DFT results

Al1 Ga4 In1 Sb6 (Cm)
functional: r2SCAN meta-GGA
formation energy: -0.2 eV per atom

La8As4SbP3 (I4/mmm)
functional: PET-MAD-S 1.6 (machine-learned potential)
formation energy: -1.8 eV per atom

Se4 Te1 V1 (C2/m)
functional: r2SCAN+D3(BJ)
remark: doubtful: it includes the strain energy of another functional's geometry
formation energy: -0.4 eV per atom

Ta2AlC (R3m)
functional: r2SCAN meta-GGA
formation energy: -0.6 eV per atom

Ga1 Mn1 Pd2 (I4/mmm)
functional: MACE-MPA-0 (machine-learned potential)
formation energy: -0.5 eV per atom
experiment: Ga1 Mn1 Pd2 (L21, Fm-3m): formation enthalpy -218 kJ/mol

Ga4 S1 Se1 Si2 (I-4)
functional: PET-OMat-S (machine-learned potential)
formation energy: -0.3 eV per atom

Ga1 Zr2 (P6_3/mmc)
functional: DFT (PBEsol)
formation energy: -0.5 eV per atom
experiment: Ga1 Zr2 (I4/mcm): formation enthalpy -160 kJ/mol (give or take 0.022, by direct synthesis calorimetry)

Cr1 V7 (I4/mmm)
functional: vdW-DF-C09
remark: doubtful: it includes the strain energy of another functional's geometry
formation energy: 0.0 eV per atom

Pb3 Se3 Sn1 Te1 (P4mm)
functional: PET-OMat-S (machine-learned potential)
formation energy: -0.5 eV per atom

Ge1 Lu4 Sn1 Te2 (I-4)
functional: LAK
remark: doubtful: it includes the strain energy of another functional's geometry
formation energy: -0.5 eV per atom

Mg3AuZn2 (P4/mmm)
functional: r2SCAN meta-GGA
formation energy: -0.3 eV per atom

Ca1 Ga1 Ir1 Sn1 (Cmc2_1)
functional: DFT (PBEsol)
formation energy: -0.6 eV per atom

Ti3Cu2Al4 (C2/m)
functional: HSE06 hybrid DFT
remark: doubtful: it includes the strain energy of another functional's geometry
formation energy: -0.4 eV per atom

Co1 Ir1 Pd6 Zn8 (I4/mmm)
functional: MACE-MPA-0 (machine-learned potential)
remark: doubtful: it relaxed to a cell whose proportions differ from the given one's by over 8%
formation energy: -0.4 eV per atom

elpasolite Rb2NaCuF6
functional: r2SCAN meta-GGA
formation energy: -2.6 eV per atom

Mn2 Rh1 Se8 V1 (P-1)
functional: DFT-LDA
remark: doubtful: it includes the strain energy of another functional's geometry
formation energy: -0.4 eV per atom

CoPtCu (P4mm)
functional: HSE06 hybrid DFT
remark: doubtful: it includes the strain energy of another functional's geometry
formation energy: -0.1 eV per atom

La1 P5 Y4 (Immm)
functional: r2SCAN meta-GGA
formation energy: -1.9 eV per atom

Ga1 Ge1 Pt2 Sr1 (P4/nmm)
functional: r2SCAN meta-GGA
formation energy: -0.9 eV per atom

Cs2Li3I5 (C2/m)
functional: MACE-MPA-0 (machine-learned potential)
formation energy: -1.5 eV per atom

Co1 Ta1 (P6_3/mmc)
functional: r2SCAN meta-GGA
formation energy: -0.1 eV per atom

Nb2 Ru1 (I4/mmm)
functional: r2SCAN meta-GGA
formation energy: -0.2 eV per atom

Cs2SeTe2 (Cmc21)
functional: rSCAN
remark: doubtful: it includes the strain energy of another functional's geometry
formation energy: -0.9 eV per atom

Zr3S3Se2Te (Cm)
functional: rev-vdW-DF2
formation energy: -1.5 eV per atom